{"compound": "SnGa4S7", "space_group": "Pc", "system": "(001)-plane biaxial strain: -1%", "method": "MACE-MPA-0 (machine-learned potential)", "volume [Å³/atom]": 24.3, "experiment": "unstrained SnGa4S7 (Pc): volume = 22.91 Å³/atom (293 K, diffraction)"}
{"compound": "PdAuCu3", "space_group": "C2/c", "method": "AM05", "density of states within about 0.2 eV of the Fermi level [states/eV per atom]": 0.311}
{"compound": "Ba2CaRuS6", "space_group": "I4/m", "method": "HSE06", "calculated band gap [eV]": 1.29}
{"compound": "hexagonal K3Bi", "space_group": "P6_3/mmc", "system": "2 GPa", "method": "r2SCAN", "calculated band gap [eV]": 0.62}
{"compound": "RuCo5", "space_group": "P-62m", "method": "PBEsol+SOC", "density of states within about 0.2 eV of the Fermi level [states/eV per atom]": 1.515, "largest spin moment on one atom [μB]": 1.577, "largest orbital moment on one atom, in size [μB]": 0.075}
{"compound": "HfTiAsP", "space_group": "P6_3mc", "method": "revTPSS", "energy of formation [eV/atom]": -1.23}
{"compound": "Co2Al5", "space_group": "P6_3/mmc", "system": "(11-20)-plane biaxial strain: +1.6%", "method": "SevenNet-0 (machine-learned potential)", "energy relative to the unstrained cell [meV/atom]": 2.857, "mean in-plane stress, positive in tension [GPa]": 2.057}
{"compound": "CuAg6Bi2", "space_group": "P-62m", "method": "SG4", "energy of formation [eV/atom]": 0.13}
{"compound": "LaSc2ZnN", "space_group": "P4/mmm", "method": "HSE06", "volume [Å³/atom]": 20.2}
{"compound": "HgTcF6", "space_group": "C2/m", "system": "applied [001]–[010] shear of +2.25%", "method": "r2SCAN+D3(BJ)", "energy relative to the unstrained cell [meV/atom]": -0.120, "shear stress [GPa]": -0.041}
{"compound": "W5Ta", "space_group": "P4/mmm", "system": "(001)-plane biaxial strain: -2%", "method": "SG4", "volume [Å³/atom]": 15.7}
{"compound": "ZrCd2", "space_group": "I4_1/amd", "system": "(001) plane strained biaxially by -2.25%, remaining dimensions unchanged", "method": "PBEsol", "density of states within about 0.4 eV of the Fermi level [states/eV per atom]": 0.839, "energy relative to the unstrained cell [meV/atom]": 14.10, "mean in-plane stress, positive in tension [GPa]": -5.106}
{"compound": "K2NiH4", "space_group": "I4/mmm", "method": "PBEsol", "calculated band gap [eV]": 1.39}
{"compound": "Ga2PN", "space_group": "Amm2", "method": "r2SCAN+rVV10", "energy of formation [eV/atom]": -0.05}
{"compound": "TaS2", "space_group": "Fmm2", "system": "starting space group Fmm2", "method": "HSE06+D3(BJ)", "density of states within about 0.4 eV of the Fermi level [states/eV per atom]": 0.517}
{"compound": "Co5Cu2", "space_group": "C2/m", "method": "SevenNet-0 (machine-learned potential)", "shear modulus (Hill average) [GPa]": 47.46, "Young's modulus (Hill average) [GPa]": 130.6, "Poisson's ratio (Hill average)": 0.376, "longitudinal speed of sound in a polycrystal [km/s]": 5.156, "transverse speed of sound in a polycrystal [km/s]": 2.298, "elastic Debye temperature [K]": 345.7}
{"compound": "Ce4Pt3GeIn2", "space_group": "Amm2", "method": "PBEsol", "energy of formation [eV/atom]": -0.88}
{"compound": "V2Au3Zn", "space_group": "P4/mmm", "method": "LDA", "net moment [μB/atom]": 0.00}
{"compound": "Zr2Ge", "space_group": "P4/nmm", "method": "PET-MAD-S 1.6 (machine-learned potential)", "energy of formation [eV/atom]": -0.73}
{"compound": "Sr3Ga3Ge2TaO14", "space_group": "P321", "method": "r2SCAN", "mean electron mass [m_e]": 0.45}
{"compound": "Mg3HfTi2Ag6", "space_group": "Cmmm", "system": "[100] axis strained uniaxially by -2%", "method": "PBEsol", "net moment [μB/atom]": 0.14}
{"compound": "Rh6FeCuGa8", "space_group": "I4/mmm", "method": "MACE-MPA-0 (machine-learned potential)", "lowest optical phonon at the zone centre (negative if imaginary) [cm⁻¹]": 60.95}
{"compound": "C5H9I4Hg2NO2", "space_group": "P1", "method": "GAM", "remark": "doubtful", "hole mass (harmonic mean over directions) [m_e]": 2.155}
{"compound": "Fe3B", "space_group": "Pnma", "method": "HISS", "density of states within about 0.4 eV of the Fermi level [states/eV per atom]": 0.213, "spin polarisation near the Fermi level [%]": -14.33, "largest spin moment on one atom [μB]": 2.981}